First-principles data

At the DFT (PBE) level, hexagonal N4Nb3Ti (space group No. 187) (keeping the Nb3VN4 lattice) shows a calculated VBM–CBM gap of 0.0 eV.
At the DFT (r2SCAN) level, orthorhombic Ag3Au3Bi2 (space group No. 25) shows a calculated VBM–CBM gap of 0.0 eV.
At the AM05 level, matlockite (ClFPb) (space group No. 129) (pressurized to 4 GPa) shows a calculated VBM–CBM gap of 3.4 eV. In experiments on ClFPb (P4/nmm) at ambient pressure, the band gap is 5.2 eV (single crystal, reflection spectroscopy).
According to DFT (PBE), tetragonal MoO6W (space group No. 99) ([100] axis strained uniaxially by +1.6%) has a calculated VBM–CBM gap of 0.2 eV.
According to DFT (PBEsol), orthorhombic zinc gallium selenide (space group No. 39) has a calculated VBM–CBM gap of 1.2 eV. Experimentally, ZnGa2Se4 (phase not stated) has a band gap of 2.2 eV (298 K, approximate).
At the DFT (PBE) level, rhombohedral FeMn2O6Sn (space group No. 146) (remark: not the ground state) shows a calculated VBM–CBM gap of 0.0 eV.
According to DFT-LDA, orthorhombic Co2NiPt (space group No. 65) (keeping the Co2PtPd lattice) has a calculated VBM–CBM gap of 0.0 eV.
According to DFT (PBEsol), LiBr (space group F-43m) has a calculated VBM–CBM gap of 4.9 eV. In the lab, LiBr (rock salt, Fm-3m) shows a band gap of 7.6 eV (mostly low-temperature values).
According to WC, trigonal InN2Sc (space group No. 156) has a calculated VBM–CBM gap of 1.2 eV.
According to optB88-vdW, orthorhombic Ba2Br3Cl3Cs2 (space group No. 25) (keeping the Cs2Pb2Cl3Br3 lattice) has a calculated VBM–CBM gap of 4.2 eV.
According to HSE06@PBE, rhombohedral zinc metastannate (space group No. 155) has a calculated VBM–CBM gap of 2.7 eV. In the lab, ZnSnO3 (R-3) shows a band gap of 3.7 eV (powder, optical absorption).
At the GW (G₀W₀@PBE) level, tetragonal AlAs4Ga3 (space group No. 115) (under biaxial strain of +1% in the (001) plane) shows a calculated VBM–CBM gap of 1.3 eV. In the lab, Ga0.75Al0.25As (alloy, F-43m) shows a band gap of 1.81 eV (film, 300 K, direct, reflectivity).